Fe3Al (Fm-3m), +3.6% biaxial strain in the (111) plane, other dimensions held | HSE | mean density of states in a window of roughly ±0.2 eV centred on EF 0.350 states/eV per atom | electron spin polarization in an energy window around EF -30.61 % | largest single-site spin moment (m_max) 3.059 μ_B | E_strain 14.59 meV per atom | mean in-plane stress (negative in compression) 6.889 GPa; vs experimental value: unstrained Fe3Al (DO3, Fm-3m): ordered moment 2.16 μB (for Fe, 298 K, Fe_II site (8 Fe neighbours), spin moment, neutron diffraction)
Ti2NbZrN4 (Pmm2) | HSE | mean density of states in a window of roughly ±0.2 eV centred on EF 0.352 states/eV per atom
Zn2PtSi (P6_3/mmc), in the unit cell of PtZn2Al | GGA-PBEsol | mean density of states in a window of roughly ±0.2 eV centred on EF 0.210 states/eV per atom
CuSi2 (P4/mmm) | r2SCAN+SOC | mean density of states in a window of roughly ±0.2 eV centred on EF 0.297 states/eV per atom
Nb2HfC2 (R-3m) | HSE | mean density of states in a window of roughly ±0.2 eV centred on EF 0.195 states/eV per atom
AgBaOH (P4/nmm) | revTPSS | mean density of states in a window of roughly ±0.2 eV centred on EF 0.098 states/eV per atom
IrLa2Ca (R3m), under 2 GPa pressure | r²SCAN | mean density of states in a window of roughly ±0.2 eV centred on EF 1.029 states/eV per atom | Fermi velocity averaged over the Fermi surface 3.127 10⁵ m/s
NiIr2Ta (P4/mmm) | GGA-PBEsol | mean density of states in a window of roughly ±0.2 eV centred on EF 0.780 states/eV per atom | Fermi velocity averaged over the Fermi surface 2.979 10⁵ m/s | modulus of rigidity (Hill average) 159.0 GPa | Young's modulus (Voigt–Reuss–Hill average) 407.9 GPa | elastic stiffness constant C11 471.2 GPa | elastic stiffness constant C12 219.0 GPa
AuNi4Lu (F-43m) | vdW-DF | mean density of states in a window of roughly ±0.2 eV centred on EF 1.080 states/eV per atom
Ni5V (C2/m), +1.5% uniaxial deformation along [001] | optB86b-vdW | mean density of states in a window of roughly ±0.2 eV centred on EF 1.035 states/eV per atom
Pd2HfMg (P4/mmm) | r²SCAN | mean density of states in a window of roughly ±0.2 eV centred on EF 0.498 states/eV per atom | Fermi velocity averaged over the Fermi surface 6.625 10⁵ m/s | free-carrier plasma energy averaged over all directions 6.048 eV | in-plane Drude plasma frequency 5.865 eV | bare c-axis plasma frequency ωp,c 6.397 eV | mean ρ0 × λ over crystal directions 9.303 10⁻¹⁶ Ω m²
BaPtAuIn (R3m) | LDA (VWN) | mean density of states in a window of roughly ±0.2 eV centred on EF 0.489 states/eV per atom | Fermi velocity averaged over the Fermi surface 6.302 10⁵ m/s
Zn2CuTa3 (P4/mmm) | rVV10 | mean density of states in a window of roughly ±0.2 eV centred on EF 0.566 states/eV per atom
CaZn2Ga4 (I4/mmm) | DFT-LDA | mean density of states in a window of roughly ±0.2 eV centred on EF 0.286 states/eV per atom
Ti3Ge (Pm-3n) | GGA-PBEsol | mean density of states in a window of roughly ±0.2 eV centred on EF 1.500 states/eV per atom | modulus of rigidity (Hill average) 59.41 GPa | Young's modulus (Voigt–Reuss–Hill average) 155.4 GPa | elastic stiffness constant C11 233.2 GPa | elastic stiffness constant C12 85.58 GPa | elastic stiffness constant C44 51.36 GPa
Al2LaYSi2 (P-3m1) | GGA-PBEsol | mean density of states in a window of roughly ±0.2 eV centred on EF 0.252 states/eV per atom | modulus of rigidity (Hill average) 60.43 GPa | Young's modulus (Voigt–Reuss–Hill average) 146.7 GPa | elastic stiffness constant C11 187.7 GPa | elastic stiffness constant C12 65.50 GPa | elastic stiffness constant C13 49.73 GPa
Ag2CdVTe4 (I-42m), -1% uniaxial strain along [001] | HISS (remark: doubtful: it relaxed to a cell whose proportions differ from the given one's by over 8%) | mean density of states in a window of roughly ±0.2 eV centred on EF 0.258 states/eV per atom | electron spin polarization in an energy window around EF 78.20 % | largest single-site spin moment (m_max) 2.090 μ_B | E_strain 0.264 meV per atom | uniaxial normal stress (compression negative) -0.231 GPa
Al2Co3W (P4/mmm), +1.5% isotropic strain within the (001) plane | MS-PBEl | mean density of states in a window of roughly ±0.2 eV centred on EF 0.432 states/eV per atom | E_strain 6.817 meV per atom | mean in-plane stress (negative in compression) 6.127 GPa
Ag2CuZr (I-4m2), in the unit cell of ZrAuAg2 | HSE | mean density of states in a window of roughly ±0.2 eV centred on EF 0.570 states/eV per atom | Fermi velocity averaged over the Fermi surface 4.528 10⁵ m/s
ZnCuIr2 (C2/m) | r²SCAN | mean density of states in a window of roughly ±0.2 eV centred on EF 0.838 states/eV per atom | Fermi velocity averaged over the Fermi surface 3.486 10⁵ m/s
Ag2Te2S (C2/m) | optB86b-vdW | mean density of states in a window of roughly ±0.2 eV centred on EF 0.461 states/eV per atom
Zn4HfSc (P4/mmm) | SOGGA | mean density of states in a window of roughly ±0.2 eV centred on EF 0.662 states/eV per atom
CrVMoTiC2 (P4mm) | HSE | mean density of states in a window of roughly ±0.2 eV centred on EF 0.264 states/eV per atom | modulus of rigidity (Hill average) 175.0 GPa | Young's modulus (Voigt–Reuss–Hill average) 433.3 GPa | elastic stiffness constant C11 509.4 GPa | elastic stiffness constant C12 189.5 GPa | elastic stiffness constant C13 143.4 GPa
BiFeLa3 (R3m), -2% isotropic strain within the (0001) plane | GGA-PBEsol | mean density of states in a window of roughly ±0.2 eV centred on EF 0.858 states/eV per atom | E_strain 8.454 meV per atom | mean in-plane stress (negative in compression) -2.458 GPa
RuPt2 (I4/mmm) | GAM | mean density of states in a window of roughly ±0.2 eV centred on EF 1.226 states/eV per atom | Fermi velocity averaged over the Fermi surface 2.967 10⁵ m/s
CsKIn2Pb2 (P4mm), +3.38% shear strain between [100] and [001] | r²SCAN (remark: doubtful) | mean density of states in a window of roughly ±0.2 eV centred on EF 0.176 states/eV per atom
Pd2CaAs2 (I4/mmm) | SCAN | mean density of states in a window of roughly ±0.2 eV centred on EF 0.362 states/eV per atom
Sn2Rh (Fm-3m), -1% isotropic strain within the (001) plane | HSE | mean density of states in a window of roughly ±0.2 eV centred on EF 0.307 states/eV per atom | Fermi velocity averaged over the Fermi surface 9.964 10⁵ m/s | E_strain 2.510 meV per atom | mean in-plane stress (negative in compression) -1.830 GPa
Nb2HfSi2C5 (R3m) | r2SCAN+SOC (remark: doubtful: the average over energy may be far from the value at the Fermi level itself, and can even change the other way) | mean density of states in a window of roughly ±0.2 eV centred on EF 0.346 states/eV per atom
Co2FeAl (Fm-3m), -3% biaxial strain in the (001) plane | r²SCAN | mean density of states in a window of roughly ±0.2 eV centred on EF 0.261 states/eV per atom | Fermi velocity averaged over the Fermi surface 6.227 10⁵ m/s | electron spin polarization in an energy window around EF 42.44 % | largest single-site spin moment (m_max) 2.922 μ_B | E_strain 19.25 meV per atom | mean in-plane stress (negative in compression) -9.219 GPa; vs experimental value: CoFe0.5Al0.5 (Pm-3m): ordered moment 2.68 μB (film, 10 nm, for Fe, 300 K, XMCD sum rules)
CrPdNi4 (F-43m) | r²SCAN (remark: not the ground state) | mean density of states in a window of roughly ±0.2 eV centred on EF 1.724 states/eV per atom | electron spin polarization in an energy window around EF -4.54 % | largest single-site spin moment (m_max) 3.423 μ_B
gold (Au) (Fm-3m), -3% isotropic strain within the (111) plane | GGA-PBEsol | mean density of states in a window of roughly ±0.2 eV centred on EF 0.279 states/eV per atom | Fermi velocity averaged over the Fermi surface 13.60 10⁵ m/s | free-carrier plasma energy averaged over all directions 9.041 eV | in-plane Drude plasma frequency 9.139 eV | bare c-axis plasma frequency ωp,c 8.842 eV | mean ρ0 × λ over crystal directions 8.261 10⁻¹⁶ Ω m²; vs experimental value: unstrained Au (Fm-3m): plasma energy 9.03 eV (Drude fit by eye to infrared optical constants), plasma energy 8.89 eV (Drude fit to optical data)